B1 ScN by AM05 => DOS at the Fermi level 0.028 states/eV per atom, isotropic shear modulus μ (Hill approximation) 165.3 GPa, VRH Young's modulus 393.5 GPa, elastic stiffness coefficient c11 424.3 GPa, elastic stiffness coefficient c12 105.5 GPa, elastic stiffness coefficient c44 169.3 GPa
NbZrCN (P4/mmm), at 4 GPa by r²SCAN => DOS at the Fermi level 0.334 states/eV per atom, average band velocity magnitude at E_F 8.276 10⁵ m/s
Mn2GaAlGe2 (P4mm), -0.8% biaxial strain in the (110) plane by LDA => DOS at the Fermi level 0.850 states/eV per atom, near-E_F spin polarization -73.69 %, largest single-site spin moment (m_max) 1.574 μB
TiTa (Cmmm), +1% biaxial strain in the (010) plane by GGA-PBEsol => DOS at the Fermi level 1.780 states/eV per atom, average band velocity magnitude at E_F 3.527 10⁵ m/s, energy difference ΔE with respect to the unstrained lattice 1.946 meV/atom, ⟨σ_∥⟩ (tension positive) 1.897 GPa
InHfZr₃AlN₂ (P3m1) by GGA-PBEsol => DOS at the Fermi level 0.369 states/eV per atom
AuBiO2 (P4mm), on the lattice of AgBiO2 by PBE+D3 => DOS at the Fermi level 0.177 states/eV per atom, average band velocity magnitude at E_F 1.982 10⁵ m/s
Pd₂HgAg (C2/m) by r²SCAN => DOS at the Fermi level 0.446 states/eV per atom
LiAg₃ (P6₃/mmc), +2% biaxial strain in the (0001) plane by PBE+D3(BJ)-ATM => DOS at the Fermi level 0.308 states/eV per atom, energy difference ΔE with respect to the unstrained lattice 4.906 meV/atom, ⟨σ_∥⟩ (tension positive) 2.403 GPa
Ni₄FePt₃ (I4/mmm) by r²SCAN => DOS at the Fermi level 0.643 states/eV per atom, largest single-site spin moment (m_max) 3.387 μB
Si₂CGe (R3m) by r²SCAN => DOS at the Fermi level 0.161 states/eV per atom, average band velocity magnitude at E_F 6.398 10⁵ m/s
LaTiO₃ (P3m1) by r²SCAN => DOS at the Fermi level 0.369 states/eV per atom, near-E_F spin polarization 100 %, largest single-site spin moment (m_max) 0.696 μB; vs observed: LaTiO3 (orthorhombically distorted perovskite, Pnma): ordered moment 0.46 μB (for Ti, neutron scattering)
FeBN₂ (P6̄m2) by LDA => DOS at the Fermi level 0.371 states/eV per atom, average band velocity magnitude at E_F 3.522 10⁵ m/s